First-principles data

In the lab, undoped HfO2 (monoclinic, P21/c) shows a band gap of 5.8 eV. With PBEsol, we obtain for Y substituting for Hf in monoclinic HfO2 (P21/c) (1 in 8) a calculated width of the largest electronic gap close to E_F of 4.122 eV and a calculated energy gap between occupied and unoccupied states of 0.000 eV.
Calculations on the (11-20) face of ordered Ga0.5Al0.5N (R-3m) (film thickness 5.9 Å) with LDA yield an EA of 4.8 eV.
Calculations on a neutral missing arsenic atom in In2AlP2As (Imm2) (30-atom supercell, referenced to the pure elements) with LDA (remark: doubtful: it includes the strain energy of another functional's geometry) yield a defect formation enthalpy ΔH_f of 3.6 eV.
In the lab, the (10-10) surface of GaN (P63mc) shows an electron affinity of 4.06 eV ((10-10) face, scanning tunnelling spectroscopy in vacuum). With LDA, we obtain for the (10-10) surface of wurtzite GaN (P63mc) (11.2 Å film) an EA of 4.5 eV.